We ran DFT-LDA on TaAu intermetallic (P4/mmm) (3/3 SL) and found that its ΔE$_f$ is -0.13 eV atom⁻¹.
We ran AM05 on Sn2Bi2Te2S3 (Cm) (remark: doubtful: the gap is so narrow that the bands may be inverted) and found that its directional harmonic mean hole mass ⟨1/m$_h$*⟩⁻¹ is 0.170 m_0.
We ran DFT (r2SCAN) on VW (R-3m) (4 + 4 superlattice) and found that its basal-plane ρ$_e$-ph at room temperature is 10.27 μΩ-cm, its phonon-induced electrical resistivity in the c direction at room temperature is 9.425 μΩ-cm, its dimensionless electron–phonon coupling λ$_{el}$-ph is 0.410 and its electronic mean free path at room temperature is 7.500 nm.
We ran B3LYP on BaN$_8$OSi$_6$ (Imm2) (ε$_{biax}$ = -1.2% in the (001) plane) and found that its computed smallest valence-to-conduction band gap at the same k-point is 6.240 eV.
When Zn6ZrO8 (Fm-3m) is calculated with rigid-ion Morse (force field), the aggregate compressional wave velocity V$_P$ is 6.062 km/s, the v$_t$ (polycrystal) is 3.400 km/s and the Debye temperature (elastic) is 515.8 K.
When IO$_3$Tl (R3m) is calculated with DFT (PBEsol), the atomic volume is 17.7 Å³/atom.
When YInN$_2$ (yttrium indium nitride) (I$\bar{4}$2d) is calculated with DFT (PBEsol), the atomic volume is 16.7 Å³/atom.
We ran DFT (r2SCAN) on GeO$_8$Si$_2$Sn (C2/m) and found that its lowest optical phonon frequency at Γ (imaginary shown as negative) is 157.3 1/cm, its directionally averaged lattice thermal conductivity κ$_L$ at room temperature is 24.33 W m-1 K-1 and its average lattice thermal conductivity of the isotopically pure crystal at room temperature is 25.21 W m-1 K-1.
When IrRuSi2 (Pmn21) is calculated with SCAN, the electronic density of states near the Fermi level (within about 0.2 eV) is 0.256 states/eV per atom.
We ran rev-vdW-DF2 on HfZrS$_4$ (hafnium zirconium sulfide) (P2/m) (ε$_{biax}$ = -1.6% in the (001) plane) and found that its E$_{strained}$ − E$_{unstrained}$ is 3.551 meV/atom and its mean in-plane stress (negative in compression) is -1.601 GPa.
We ran DD-RSH-CAM on M-YTaO4 (C2/c) and found that its computed electronic band gap is 7.10 eV. In the lab, it shows a band gap of 5.0 eV (transmittance).
We ran r2SCAN+D3(BJ) on SrInGe (strontium indium germanide) (C2/m) and found that its electronic density of states near the Fermi level (within about 0.2 eV) is 0.187 states/eV per atom.